Simulation summary

Q: What does PET-OMat-S (machine-learned potential) give for In2Ga4P3As3 (space group Cm)?
A: The cell volume per atom is 24.1 Å3/atom.

Task: estimate the PET-MAD-S 1.6 (machine-learned potential) result for TaNb<sub>5</sub>P<sub>6</sub> (space group Imm2, No. 44).
Answer: cell volume per atom 15.9 Å3/atom

Q: What does PBEsol give for Pr<sub>2</sub>InGe<sub>2</sub> (space group P4/mbm, No. 127)?
A: The cell volume per atom is 23.4 Å3/atom.
In the lab, it shows a volume of 24.66 Å³/atom (diffraction).

Task: estimate the PBE result for In2NAs (space group Pmn21).
Answer: cell volume per atom 21.7 Å3/atom

Task: estimate the PBEsol result for MgAs<sub>2</sub>O<sub>6</sub> (space group C2/m, No. 12).
Answer: cell volume per atom 12.4 Å3/atom

Task: estimate the r²SCAN result for HfTiZr<sub>2</sub>O<sub>8</sub> (space group C222, No. 21).
Answer: cell volume per atom 13.5 Å3/atom

Q: What does PBE give for CdZn<sub>3</sub>Se<sub>2</sub>Te<sub>2</sub> (space group Cmm2, No. 35)?
A: The cell volume per atom is 28.0 Å3/atom.

Task: estimate the PBE result for YInN2 (space group P4/mmm).
Answer: cell volume per atom 14.2 Å3/atom